[GGA-PBEsol] Mn₃Si₂Te₆ (P-31c) (remark: not the ground state): density of states within about 0.4 eV of the Fermi level = 0.573 states/eV per atom, spin polarisation near the Fermi level = -12.57 %, largest spin moment on one atom = 3.858 μB; vs observed: ordered moment = 4.55 μB (for Mn, neutron diffraction)
[M06-SX] SnMo₃Se₂Te₆ (P3m1): density of states within about 0.4 eV of the Fermi level = 0.139 states/eV per atom
[GGA-PBEsol] ZrTi3B2 (P-1): density of states within about 0.4 eV of the Fermi level = 0.770 states/eV per atom, highest zone-centre vibration of the computed cell = 761.7 cm⁻¹, energy relative to the Cm order = -29.80 meV/atom
[vdW-DF-C09] W2Co3NiSi6 (R3m): density of states within about 0.4 eV of the Fermi level = 0.479 states/eV per atom
[DFT-LDA] MnRhCoAl (P-42m): density of states within about 0.4 eV of the Fermi level = 0.592 states/eV per atom, spin polarisation near the Fermi level = 64.34 %, largest spin moment on one atom = 2.912 μB, energy relative to the F-43m order = 25.59 meV/atom
[HSE] Co6LiZnGa4 (I4/mmm), -0.5% biaxial strain in the (100) plane: density of states within about 0.4 eV of the Fermi level = 0.282 states/eV per atom, energy relative to the unstrained cell = 0.644 meV/atom, mean in-plane stress, positive in tension = -1.818 GPa
[GGA-PBEsol] Sr₃Ag₂Zn₂P₄ (P-3m1), biaxially strained by -1.2% in the (10-10) plane: density of states within about 0.4 eV of the Fermi level = 0.100 states/eV per atom, energy relative to the unstrained cell = 2.680 meV/atom, mean in-plane stress, positive in tension = -1.608 GPa
[HSE06+D3(BJ)] C26H12Br4GaS14 (P21/m), -0.8% biaxial strain in the (001) plane: density of states within about 0.4 eV of the Fermi level = 0.043 states/eV per atom